Computed values

Zr4Si2CN [P-3m1] by r²SCAN -> cell volume per atom 15.8 Å^3/atom
ordered Al1.5In0.5S3 [Cm], under biaxial strain of +1% in the (001) plane by LDA -> calculated band gap Eg 2.22 eV
orthorhombic ZnSiN2 [Pna21], applied [001]–[100] shear of +3.6% by MS1 (remark: doubtful: the cell may not be fully relaxed) -> strain energy 4.104 meV/atom
T′-phase CuLa2O4, under biaxial strain of +3% in the (110) plane by WC -> calculated band gap Eg 0.00 eV
Ge2Bi2O5 [P-3m1] by rVV10 -> density of states within about 0.2 eV of the Fermi energy 0.101 states/eV per atom
AuTiZr [Imma] by GGA-PBEsol (remark: without LO-TO splitting) -> ω_max(Γ) 294 1/cm
ZnTlNaS2 [C2/m] by r²SCAN -> average distance from the Zn site to its 4 nearest neighbors 2.385 Å
Sn2TiO4 [P-3m1] by HSE -> lowest zone-center optical phonon frequency (negative if imaginary) -213.6 1/cm
Li2SrGeSe2S2 [Fmm2] by G0W0+BSE -> n(589 nm) with excitonic effects 2.391
PtLa2Se [R-3m] by r2SCAN+SOC -> enthalpy of formation -1.71 eV/atom
SnScMg2 [P4/mmm] by PET-OMAD-S (machine-learned potential) -> enthalpy of formation -0.41 eV/atom
BaWF6 [R-3m] by TM (remark: doubtful: a missing or small moment may come from starting with too little spin, or none) -> cell volume per atom 14.6 Å^3/atom
TaRu2Pt [I-4m2] by r²SCAN -> bulk resistivity × MFP, basal plane 10.99 10⁻¹⁶ Ω m², ρ0 × λ (∥ c) 12.41 10⁻¹⁶ Ω m²
Co2AlTi [P4/mmm] by PET-OMat-S (machine-learned potential) -> highest Γ-point phonon frequency of the simulation cell 353.3 1/cm, ΔE_mix vs. Pm-3m TiCo and Pm-3m AlCo -47.86 meV/atom
Ta3As [Pm-3n] by HSE -> polycrystalline Poisson's ratio ν (Hill average) 0.291, aggregate compressional wave velocity VP 4.694 km s⁻¹, S-wave velocity of the polycrystalline material 2.547 km s⁻¹, Debye characteristic temperature from elastic data 330.3 K
Al2AgCuCo4 [Cmmm] by mBEEF -> net magnetization 0.75 μB/atom
ZrV3N4 [I4/mmm] by HSE -> density of states within about 0.2 eV of the Fermi energy 0.608 states/eV per atom
RuZr [R-3m] by r²SCAN -> density of states within about 0.4 eV of the Fermi energy 0.310 states/eV per atom, modulus of rigidity (Hill average) 89.67 GPa, Hill Young's modulus EH 233.0 GPa, elastic constant C11 306.5 GPa, elastic constant C12 126.6 GPa, elastic constant C13 147.1 GPa
LaTeF [R-3m] by GGA-PBEsol -> cell volume per atom 27.7 Å^3/atom
Fr2AgInCl6 [Fm-3m] by r²SCAN -> low-frequency dielectric constant 8.3
scheelite-type MoSrO4 by GGA-PBEsol -> cell volume per atom 14.4 Å^3/atom; vs measured: volume = 14.64 Å³/atom (298 K, diffraction)
Ge3C [P3m1] by r²SCAN -> cell volume per atom 17.1 Å^3/atom
CdAg2SiSe3Te [Cm] by PET-OMAD-S (machine-learned potential) (remark: without LO-TO splitting) -> ω_max(Γ) 391 1/cm
Ti2HfS6 [P-31m], in the HfNb2S6 lattice by HSE06+D3(BJ) (remark: without LO-TO splitting) -> ω_max(Γ) 400 1/cm
InMoOCl4 [C2] by r2SCANh -> max. atomic spin moment ms 0.473 Bohr magnetons
CoRhFeSi [F-43m], uniaxial [001] strain of +2% by r²SCAN -> net magnetization 1.40 μB/atom
Ga6Se5S [P3m1], uniaxial [1-100] strain of +2.4% by PET-OMAD-S+D3(BJ) (machine-learned potential) -> strain energy 3.490 meV/atom, tension-positive uniaxial stress 2.047 GPa
W3Ti3Ge2Si [P-62m] by LDA -> cell volume per atom 14.9 Å^3/atom
Ni2ZrSi2 [I4/mmm], uniaxial [001] strain of +1.5% by r²SCAN -> calculated band gap Eg 0.00 eV
ZnIrLa [P-6m2] by OFR2 (remark: doubtful) -> mean magnitude of the group velocity on the Fermi surface 3.690 10⁵ m/s
NiGeO3 [R-3] by GGA-PBEsol -> modulus of rigidity (Hill average) 95.95 GPa, Hill Young's modulus EH 249.8 GPa, elastic constant C11 371.6 GPa, elastic constant C12 162.1 GPa, elastic constant C13 133.2 GPa, elastic constant C33 302.8 GPa
Al4CoRh2 [R-3m] by HSE -> density of states within about 0.2 eV of the Fermi energy 0.423 states/eV per atom